Calculated properties

r²SCAN+D3(BJ) run on 10H-PbI2, 2D sheet, 1 layer finished: energy of cleavage = 0.17 J/m²
DFT (PBE) run on spinel CdGa2O4 (Fd-3m) finished: ρ = 6.303 g/cm³, average distance from each atom to its closest neighbor = 2.056 Å, lattice constant a = 8.732 Å, mean separation ⟨d⟩ between gallium and its 6 closest neighbors = 2.039 Å; vs lab value: density 6.62 g/cm³ (spinel, X-ray density), a = 8.59 Å (powder, diffraction)
PBE0@PBE run on AlB2N3 (Cmc21), neutral N interstitial, 48-atom cell finished: computed largest energy gap near the Fermi level = 3.047 eV, computed HOMO-LUMO gap = 3.005 eV, total magnetic moment per cell = 1 μ_B, max. atomic spin moment ms = 0.245 μ_B
TPSS run on orthorhombic Mg3Cd2BeZn2S8 (Cmm2, no. 35) (remark: doubtful) finished: hole effective mass mh* harmonically averaged over directions = 0.588 mₑ
PBE+D3(BJ) run on rhombohedral In2Te3 (R-3m, no. 166), 2D sheet, 3 layers finished: average distance from each atom to its closest neighbor = 2.932 Å, vertical height h between the lowest and highest atoms = 25.71 Å, mean interlayer spacing ⟨d⟩ = 9.410 Å
AM05 run on zinc-blende InP (F-43m) finished: arithmetic mean of the Voigt and Reuss shear moduli = 32.63 GPa, Hill-averaged Young's modulus = 83.68 GPa, second-order elastic constant C11 = 92.42 GPa, second-order elastic constant C12 = 49.84 GPa, second-order elastic constant C44 = 43.45 GPa, ν (Hill average) = 0.282; vs lab value: shear modulus 34 GPa, Young's modulus 92 GPa (zincblende, single crystal, 300 K, any direction within (111) plane, derived from measured elastic constants, ultrasound velocity), C11 101.1 GPa, C12 57.6 GPa (single crystal, 298 K), C44 46 GPa (cubic ZnS structure), Poisson's ratio 0.369 (zincblende, single crystal, 300 K, stress and transverse strain within {111} plane, from measured elastic constants, ultrasonic wave velocities)
DFT-LDA run on orthorhombic PbBr2 (Cmce, no. 64), 2D sheet, 3 layers finished: CBM depth below vacuum = 4.53 eV
DFT (PBEsol) run on hcp Fe (remark: doubtful) finished: DOS near EF (about ±0.4 eV) = 1.246 states/eV per atom
DFT-LDA run on (1 0 0)-oriented tetragonal Mg2SnSiN4 surface (I-4, no. 82), 4.7 Å film (remark: doubtful: it includes the strain energy of another functional's geometry) finished: surface formation energy = 1.88 J/m²
DFT (PBEsol) run on trigonal AlGa3N2P2 (P3m1, no. 156), neutral aluminum-on-gallium antisite (site 1 of 3), under +2.4% of biaxial strain in the (0001) plane, 32-atom cell finished: mean outward displacement of first-shell atoms from the defect site = -0.052 Å, maximum host-atom displacement Δr_max = 0.058 Å
DFT (PBE) run on monoclinic HgMg4ZnS4Se2 (Cm, no. 8) finished: volume per atom = 24.4 Å^3/atom
vdW-DF-cx run on Ni3Fe (I4/mmm), neutral Ni vacancy (site 2 of 2), 32-atom cell (remark: doubtful) finished: total magnetic moment per cell = 35.87 μ_B
PBE+D3(BJ) run on rhombohedral MgCdSn2O6 (R3, no. 146) (remark: doubtful: it includes the strain energy of another functional's geometry) finished: formation enthalpy = -1.68 eV/atom
r2SCAN meta-GGA run on (11-20)-oriented CuPt-ordered Ga2PAs surface (R3m, no. 160), 9.8 Å film finished: average distance from each atom to its closest neighbor = 2.364 Å, film thickness (nucleus to nucleus) = 8.465 Å, shortest interatomic distance = 2.315 Å
DFT (PBEsol) run on (0 0 1)-oriented face-centered cubic Ti surface, 18.3 Å film finished: DOS near EF (about ±0.2 eV) = 1.842 states/eV per atom
DFT (PBEsol) run on AuAl, slab model of the (100) surface, about 13 Å thick, with Tl for the outermost Al finished: DOS near EF (about ±0.2 eV) = 0.378 states/eV per atom